Computed values

We ran DFT-r2SCAN on Ge2La3Nb2 [P4/nmm, No. 129] and found that its density ρ is 6.73 g/cc, its E_compound − E_competing phases is 91 meV atom⁻¹, its atomisation energy per atom is 5.19 eV/atom and its Fermi-level density of states is 0.55 per eV per atom. When CuMn [P4/nmm, No. 129] is calculated with DFT-r2SCAN, the highest magnetic moment on any atom is 3.72 Bohr magnetons, the magnetisation μ0M is 0.00 T, the spin polarization ratio at the Fermi energy (absolute value) is 0.00 % and the energy by which FM order is favored over the best competing order is -249.4 meV per magnetic atom. When potassium chlorate(V) [I-42m, No. 121] is calculated with DD-RSH-CAM, the calculated band gap is 9.40 eV. Experiment gives KClO3 (P21/m) a band gap of 8.0 eV (reflection and photoemission yield spectra). We ran r2SCAN+rVV10 on RuSb6Y3 [R-3m, No. 166] and found that its calculated band gap is 0.00 eV. We ran DFT-r2SCAN on the (103) surface of trirutile zinc antimonate and found that its surface energy is 1.54 J m⁻². We ran DFT-r2SCAN on C2LiN4Ti [R-3m, No. 166] and found that its density ρ is 2.64 g/cc, its E_compound − E_competing phases is 134 meV atom⁻¹ and its atomisation energy per atom is 5.68 eV/atom. We ran r2SCAN+U on Li8Mn3O15Ti4 [Cmc2_1, No. 36] and found that its volume per atom is 9.6 Å^3/atom. We ran r2SCAN+rVV10 on Mo2O7W [P2_1, No. 4] (remark: the magnetic order is undecided) and found that its net spin moment is 0.00 μB/atom. We ran DFT-HSE06 on Fe2GeO5 [P42/mbc] and found that its volume per atom is 11.1 Å^3/atom. When Bi2S5Sn [P2_1/m, No. 11] is calculated with r2SCAN+rVV10, the calculated Eg (direct) is 1.23 eV. We ran DFT-r2SCAN on N21Sc8Ti10 [Cm, No. 8] and found that its volume per atom is 11.0 Å^3/atom. When FeScSe3 [P2_1/m, No. 11] is calculated with r2SCAN+rVV10, the highest magnetic moment on any atom is 3.36 Bohr magnetons, the magnetisation μ0M is 0.00 T and the energy by which FM order is favored over the best competing order is -350 meV per magnetic atom. When BiCs2In [I4_1cd, No. 110] is calculated with DFT-HSE06, the calculated band gap is 0.84 eV. We ran DFT-r2SCAN on CCoLu [P4_2/mmc, No. 131] and found that its ΔHf is -0.39 eV/atom. When MnHf2S4 [Fd-3m] is calculated with DFT-r2SCAN, the shear modulus is 25 GPa and the Young's modulus E is 69 GPa. We ran r2SCAN+U on BFeMnO4 [Pnma, No. 62] and found that its density ρ is 4.61 g/cc.